DFT results

BeCu2SiSe4 (space group Fmm2) / BEEF-vdW / atomic volume: 20.6 Å³/atom
beta-SbO₂ (space group C2/c) / PBEsol / crystallographic density D_x: 6.669 g cm⁻³ / average nearest-neighbour interatomic distance: 2.008 Å / length of lattice vector a: 12.05 Å / unit cell dimension b: 4.875 Å / c lattice constant: 5.396 Å / cell angle beta (conventional cell): 104.9 deg [lab value: a = 12.061, b = 4.836, c = 5.383 Å (single crystal, single-crystal X-ray diffraction, on the paper's own axes); SbO2 (phase not stated): density 6.64 g/cm³ (artificial, from specific gravity)]
C₄H₁₂Cl₂CoN₂₀ (space group P4nc), at 16 GPa / r2SCAN (remark: without LO-TO splitting) / highest-frequency Γ mode without LO–TO splitting: 3611 1/cm
SiBi4Se7 (space group P-3m1) / rVV10 / c33: 49.83 GPa / c44: 26.03 GPa / isotropic Poisson ratio (VRH): 0.250